DFT results

At the PBE level, ordered Ga$_{0.5}$Al$_{0.5}$N in P3m1, trigonal (-1% (0001) biaxial strain) shows a cell volume per atom of 11.0 Å³/atom.
Experiment gives BiFeO3 (R3c) an ordered moment of 3.9 μB (for Fe, give or take 0.2, including the spin that spreads onto neighbouring oxygen, at 5 K, by inelastic neutron scattering, on a single crystal). At the PBE level, α-bismuth iron oxide shows a largest on-site spin moment of 3.747 μ_B.
Experimentally, unstrained CrTe (P63/mmc) has a saturation moment per atom of 1.25 μB. According to BLYP, NiAs-type chromium(II) telluride (+2.4% (11-20) biaxial strain) has a net magnetic moment μ of 1.75 μB/atom.
According to PBEsol, Ti$_2$WHfSi$_4$ in Pm, monoclinic (+1.5% (001) biaxial strain) has a maximum distance from Hf to its first-shell neighbors of 2.783 Å and a relative change in the (001) interplanar spacing of -1.394 %.
At the MACE-MPA-0 (machine-learned potential) level, AgPdTi$_2$ in Pmm2, orthorhombic shows a cell volume per atom of 16.3 Å³/atom.
At the PET-MAD-S 1.6 (machine-learned potential) level, Cs$_4$SeS$_4$ in P-43m, cubic shows a ΔH$_f$ of -0.88 eV atom⁻¹.
Experiment gives unstrained SrS (rock salt, Fm-3m) a band gap of 4.3 eV (indirect). According to PBE+D3, rock-salt SrS in Fm-3m (+3.6% biaxial strain in the (110) plane) has a calculated band-gap energy of 2.79 eV.
According to PW91, ordered Ta$_{0.5}$Nb$_{0.5}$N in P-3m1, trigonal (remark: doubtful: it includes the strain energy of another functional's geometry) has a ΔH$_f$ of -1.18 eV atom⁻¹.
At the r2SCAN level, MnPt5Ni6 in P4/mmm shows a cell volume per atom of 13.0 Å³/atom.
At the PBEsol level, SnHfCd$_2$O$_6$ in P4/m, tetragonal shows a ΔH$_f$ of -1.90 eV atom⁻¹.
At the PBEsol level, PbSi3 in C2/m (on the lattice of SnSi3) (remark: doubtful) shows a density of states within about 0.2 eV of the Fermi energy of 0.071 states/eV per atom.
According to HSE06@PBE, ordered In$_{0.5}$Ga$_{0.5}$S$_{0.5}$Se$_{0.5}$ in P-6m2, hexagonal (+1.5% (0001) biaxial strain) has a calculated minimum direct band gap of 0.958 eV.